Simulation summary

r2SCAN+rVV10 gives the (100) surface of TiV3 intermetallic in P4/nmm, No. 129 (slab thickness = 4.5 Å) a density of states within about 0.2 eV of the Fermi level of 1.155 states/eV per atom. rVV10 gives a sheet of WSSe in Pnma (2 layers) a cleavage energy of 0.47 J/m². r²SCAN gives the scandium platinum silicide ScPt5Si in P4/mmm, No. 123 a density of states within about 0.4 eV of the Fermi level of 0.323 states/eV per atom. HSE gives ordered Mg0.5Hg0.5Te in Pmn2_1, No. 31 a calculated band gap of 1.32 eV. r²SCAN predicts that neutral V_In in rhodium nickel indium carbide Rh2NiInC in P4/mmm, No. 123 (30 atoms per supercell) has a density of states within about 0.4 eV of the Fermi level of 0.450 states/eV per atom. Experimentally, SrVO3 (Pm-3m) has a volume of 11.32 Å³/atom (diffraction). r²SCAN gives the strontium vanadium oxide SrVO3 in R-3m, No. 166 (remark: doubtful: the cells may be in different spin or electronic states, so their differences needn't come from the stated change) a volume of 11.2 Å³ per atom. PET-OMAD-S (machine-learned potential) predicts that Cd_Si in B20 RuSi (1 in every 16 substituted) has a substitution energy of 3.26 eV. GGA-PBEsol gives the (110) surface of calcium ruthenium oxide Ca2Ru3O8 in C2/m, No. 12 (slab thickness = 9.9 Å) a density of states within about 0.2 eV of the Fermi level of 0.528 states/eV per atom and a largest spin moment on one atom of 0.000 μB. r2SCAN+rVV10 predicts that the (100) surface of rubidium chromium chloride Rb2CrCl4 in I4/mmm, No. 139 (slab thickness = 5.0 Å) has a net magnetic moment of 0.57 μB per atom. TASK predicts that the scandium selenide ScSe2 in C2/m, No. 12 has a calculated band gap of 0.90 eV. SG4 gives Sc4Pd2NiZn in R-3m a density of states within about 0.4 eV of the Fermi level of 0.745 states/eV per atom. MS0 gives the (110) surface of ordered Ba0.5Sr0.5Te in P4/mmm, No. 123 (slab thickness = 17.0 Å) an ionization potential of 4.51 eV.